rutile magnesium fluoride, +1.6% strain applied along the [110] axis; r²SCAN; computed band gap Eg: 7.74 eV; vs experiment: unstrained MgF2 (P42/mnm): band gap 12.4 eV (reflectance)
CaSnO3 (R-3), +0.5% uniaxial strain along [0001]; RPBE; computed band gap Eg: 3.31 eV; vs experiment: unstrained CaSnO3 (R-3): band gap 4.4 eV (powder, optical absorption)
CaZnF2I2 (R-3m); GGA-PBE; computed band gap Eg: 2.97 eV
NiPb3P4 (I-42m), ε_biax = +1% in the (100) plane; GGA-PBE; computed band gap Eg: 0.00 eV